| Compound | Symmetry | Case | experiment | Functional | Result |
|---|---|---|---|---|---|
| YTi2Ge | Cmcm | - | - | DFT (PBE) | maximum local magnetic moment 0.08 μB; μ0M 0.03 T; abs(P(EF)) 34 %; magnetic energy difference ΔE = E_other − EFM (lowest-energy other order) 5 meV per magnetic atom |
| Ta3Ni4Ga5 | P-43m | - | - | r2SCAN+rVV10 | volume 15.3 Å^3/atom |
| tetragonal Y2Mg3Rh8Bi3 | P4/mmm, tetragonal | - | - | r2SCAN meta-GGA | volume 17.4 Å^3/atom |
| trigonal Cs2NaGaF6 | P-3m1, trigonal | - | - | r2SCAN meta-GGA | ΔHf -3.03 eV per atom |
| cubic LiPd2Si | Fm-3m, cubic | - | - | PBEsol, harmonic | lowest Γ-point optical phonon frequency (PBEsol, negative if imaginary) 144 1/cm; highest zone-centre vibrational frequency in PBEsol neglecting LO–TO splitting 444 1/cm; lowest phonon frequency at cell-doubling q-points (PBEsol, negative if imaginary) 94 1/cm; most negative imaginary-mode wavenumber calculated with the PBEsol functional (0 if none) 0 1/cm; maximum phonon frequency (PBEsol) 445 1/cm; average phonon wavenumber in GGA-PBEsol 232 1/cm |
| orthorhombic Cr2TeO6 | P21212, orthorhombic | - | - | r2SCAN+U | theoretical density 5.80 g/cm3; E_compound − E_competing phases 49 meV per atom |
| orthorhombic MnTi7Ta2O20 | Cmmm, orthorhombic | - | - | r2SCAN+U | maximum local magnetic moment 4.09 μB; μ0M 0.00 T; magnetic energy difference ΔE = E_other − EFM (lowest-energy other order) -9 meV per magnetic atom |
| tetragonal Na5LiO2Te | P4/mmm, tetragonal | - | - | DFT (PBE) | ΔHf -1.08 eV per atom |
| cubic CrSCl (chromium thiochloride) | F-43m, cubic | - | - | DFT (PBE) | maximum local magnetic moment 2.72 μB; μ0M 0.00 T; magnetic energy difference ΔE = E_other − EFM (lowest-energy other order) -6 meV per magnetic atom |
| tetragonal Li2SCl6 | P42/mnm, tetragonal | - | - | r2SCAN+rVV10 | ΔHf -1.03 eV per atom |
| hexagonal BaNbO3 | P63/mmc, hexagonal | - | - | r2SCAN meta-GGA | magnetization M 0.00 Bohr magnetons per atom |
| triclinic Si2O3ClF | P1, triclinic | - | - | r2SCAN+rVV10 | magnetization M 0.00 Bohr magnetons per atom |
| cubic Zn3PtS4 | Pm-3m, cubic | - | - | r2SCAN meta-GGA | ΔHf -0.54 eV per atom |
| ScMnCoNi | F-43m | - | - | r2SCAN meta-GGA | volume 13.8 Å^3/atom |
| orthorhombic BaZn2 | Imma, orthorhombic | compare: mixture | - | RPBE against the same mixture | ΔE_RPBE vs. competing-phase mixture 0.0 meV per atom |
| CaFeO2Br | C2/m | - | - | r2SCAN+U | maximum local magnetic moment 3.82 μB; μ0M 0.00 T; magnetic energy difference ΔE = E_other − EFM (lowest-energy other order) -101 meV per magnetic atom |
| tetragonal Mn6OsIr6 | I4/mmm, tetragonal | - | - | r2SCAN meta-GGA | volume 13.8 Å^3/atom |
| triclinic Si2N2H3Cl13 | P1, triclinic | - | - | r2SCAN+rVV10 | ΔHf -0.78 eV per atom |
| Ba2GdRuO6 | Fm-3m | - | - | r2SCAN meta-GGA | theoretical direct band gap 1.23 eV |
| CsGaS2-mC16 | - | - | - | evGW0 from PBE | lowest direct quasiparticle bandgap at the evGW₀ level 5.29 eV |
| BaZnAsF | P4/nmm | - | - | r2SCAN+rVV10 | theoretical density 5.85 g/cm3; E_compound − E_competing phases -30 meV per atom; cohesion energy 4.11 eV per atom |
| orthorhombic Cs2CdCl4 (caesium tetrachlorocadmate) | Fddd, orthorhombic | - | Cs2CdCl4 (I4/mmm): volume 33.36 Å³/atom (diffraction) | DFT (PBE) | volume 43.9 Å^3/atom |
| tetragonal Rb2TlInSe4 | I-42m, tetragonal | - | - | r2SCAN+rVV10 | −ΔE_rxn for O2 uptake 3.70 eV per molecule; relative mass taken up as O2 in the first step 3.0 % |
| tetragonal HgB2S4 | I-4, tetragonal | compare: mixture | - | DFT (PBEsol) | volume V from the PBE functional revised for solids (PBEsol) 16.84 Å^3/atom; energy of formation ΔEf (GGA-PBEsol) -0.345 eV per atom |